compound & symmetry & case & functional & remark & computed electronic band gap [eV] & measured \\
\hline
monoclinic Cd4 S3 Se3 Zn2 & Pm, no. 6 & 1/1 SL & HSE03 & - & 1.73 & - \\
hexagonal Mo1 Se1 Te1 & P$\bar{6}$m2, no. 187 & - & LDA & - & 0.57 & - \\
Mo1 Te2 & - & freestanding sheet, double layer, interlayer rotation 180°, Te–Te eclipsed across the interface & HSE06@PBE & - & 1.51 & - \\
Pb1 Se1 & - & freestanding sheet & LDA & - & 1.90 & - \\
rhombohedral Al1 In1 O3 & R3c, no. 161 & - & GW (G0W0@PBE) & - & 3.83 & - \\
monoclinic ordered Sn$_{0.25}$Ge$_{0.25}$Si$_{0.5}$O$_{2}$ & Pm, no. 6 & 1/1 SL & WC & - & 2.30 & - \\
tetragonal Br2 Cl1 Cs1 Sn1 & P4/mmm, no. 123 & - & HSE06@PBE & - & 1.02 & Br2 Cl1 Cs1 Sn1 (alloy, Pm-3m): band gap = 2.1 eV (diffuse reflectance) \\
TiO$_{2}$ (anatase) & - & - & GW (G0W0@PBE) & - & 3.52 & band gap = 3.2 eV (anatase, bulk) \\
CsKPtC2 & P2/c & 2 + 2 superlattice & r2SCAN & - & 1.22 & - \\
orthorhombic Au1 Pt1 & Cmmm, no. 65 & 3/3 SL & SCAN & - & 0.00 & Au0.5Pt0.5 (alloy): band gap = 0 eV (metallic, no gap) \\
Bi2SSe2 & - & sheet, two layers, parallel, Se over S & HSE06+D3(BJ) & - & 0.95 & - \\
trigonal ordered Sc$_{0.5}$Ga$_{0.5}$N & P3m1, no. 156 & - & GW (G0W0@PBE) & - & 3.08 & - \\
In1 Sb1 Se2 Te1 & - & freestanding sheet, 0°-stacked bilayer with Te directly above non-interfacial Se & RPBE+D3 & doubtful: the gap is so narrow that the bands may be crossed or inverted & 0.11 & - \\
Nb4CNO2 & R-3m & 1 + 1 superlattice & r2SCAN & - & 0.00 & - \\
Pb3CdTe4 & C2/m & - & HSE06@PBE & - & 0.68 & - \\
monoclinic ordered Hf$_{1.5}$Zr$_{0.5}$CN & Pm, no. 6 & - & PBE & - & 0.00 & - \\
rhombohedral Al1 La1 Lu1 O6 Y1 & R3, no. 146 & 1/1 SL & r2SCAN & - & 4.58 & - \\
cubic CsGeBr$_{3}$ & Pm$\bar{3}$m, no. 221 & - & HSE06 & - & 0.96 & - \\
Se1 Te1 W1 & - & freestanding sheet, double layer, 180° relative rotation, Se facing a hollow of the other layer & HSE03 & - & 1.03 & - \\
wurtzite CdS & - & - & PBE+D3 & - & 1.17 & band gap = 2.5 eV (298 K) \\
AlGaAs2 & P3m1 & 1 + 1 superlattice & rev-vdW-DF2 & - & 0.50 & - \\
InGaAl2P4 & R3m & 1 + 1 superlattice & PBEsol0 & - & 2.54 & - \\
tetragonal ordered Cs$_{0.5}$Rb$_{0.5}$SnBr$_{3}$ & P4/mmm, no. 123 & 2/2 SL & PBE0 & - & 1.82 & - \\
trigonal Al1 In2 N3 & P3m1, no. 156 & - & PBEsol & - & 0.30 & - \\